Simulation summary

lead zinc oxide (PbZnO2) (#62) / r²SCAN+rVV10 / phonon mean-free-path at a normalised accumulated thermal conductivity of 0.5 at 300 K (Peierls–Boltzmann equation, r²SCAN): 15.8 nm / Γ_4ph/Γ_total of heat-carrying phonons at 300 K (r2SCAN, BTE): 14.3 %
antifluorite magnesium plumbide / r2SCAN meta-GGA / net magnetization: 0.0 μB per atom
lithium orthoniobate (#31) / r2SCAN meta-GGA / atomic volume: 11 A^3/atom [experimental value: Li3NbO4 (C2/m): volume 9.48 Å³/atom (300 K, diffraction)]
copper manganese nitride (CuMn3N4) (#139), (101) surface plane / r2SCAN meta-GGA / surface energy: 1.2 J m⁻²
cesium cadmium phosphide (CsCdP7) (#146) / r²SCANh / calculated energy gap: 2.3 eV
MgHf3B4C2 (#166) / DFT (PBEsol) / net magnetization: 0.0 μB per atom
silver zinc oxide (Ag2ZnO2) (#14) / r2SCAN meta-GGA / density: 6.97 g/cm^3 / signed distance to the hull of all other phases (positive above): 64 meV per atom / cohesive energy of the solid: 3.26 eV/atom
Zr2Se2S (#70) / r2SCAN meta-GGA / atomic volume: 22 A^3/atom
Na4CaFe3(PO4)4 (#2) / r²SCAN+U (remark: the magnetic order is undecided) / net magnetization: 0.1 μB per atom
ScInTeSe (R3m) / r2SCAN meta-GGA / net magnetization: 0.0 μB per atom
Au4Sn (R-3m) / r²SCAN+rVV10 / a-axis plasma frequency: 7.25 eV / plasma frequency for light polarized along b: 7.25 eV / plasma frequency along the c axis: 6.53 eV / intraband plasma frequency maximised over crystal directions: 7.25 eV
Li8Cr3Si6F6(102) slab (#139) / r2SCAN meta-GGA (remark: perhaps lowered by a distortion) / surface energy: 1.3 J m⁻²